DFT results

GGA-PBE gives Sr2OBr2 (space group Cmmm) (on the lattice of Ba2OBr2) an average distance from each atom to its closest neighbor of 2.913 Å and a Sr-site bond length averaged over the 2 nearest neighbours of 2.525 Å.

r2SCAN+D3(BJ) gives wurtzite indium phosphide a hole effective mass (harmonic mean over directions) of 0.182 m0. As measured, InP (P63mc) has a hole mass of 0.81 m_e (nanostructure, along c, magneto-photoluminescence up to 29 T).

GGA-PBE predicts that cubic Fe3N4 (space group Fd-3m, cubic) has an average volume per atom of 9.0 A^3/atom.

LDA gives trigonal ordered GeS0.5Se1.5 (space group P-3m1, trigonal) (remark: doubtful: it includes the strain energy of another functional's geometry) an E_form of -0.19 eV/atom.